Computed values

formula & space group & system & functional & remark & result & measured \\
\hline
rutile germania & P4₂/mnm, tetragonal & - & PBE & - & E_form -1.59 eV/atom & formation enthalpy = -580.1 kJ/mol (298.15 K) \\
SnGeS₂Se₂ & Pm, monoclinic & +0.8% [001] uniaxial strain & PBE+D3(BJ) & - & length of lattice vector a 5.852 Å; unit-cell parameter b 3.627 Å; lattice parameter c 6.359 Å; calculated density 5.086 g/cc; ⟨dNN⟩ 2.534 Å; shortest bond length from Se to its first coordination sphere 2.564 Å & - \\
C1b MnAuSb & - & - & r2SCAN & not the ground state & electronic density of states near the Fermi level (within about 0.2 eV) 0.256 states/eV per atom; ⟨vF⟩ 5.568 10⁵ m/s; electron spin polarization in an energy window around EF -11.19 %; largest single-site spin moment (m_max) 4.291 μB & ordered moment = 4.2 μB (for Mn) \\
Ga₄AsPSb₂ & Pm, monoclinic & keeping the In₄AsPSb₂ lattice & PBE & - & ⟨dNN⟩ 2.653 Å; ⟨dNN⟩ (Ga site, 4-fold coordination) 2.754 Å & - \\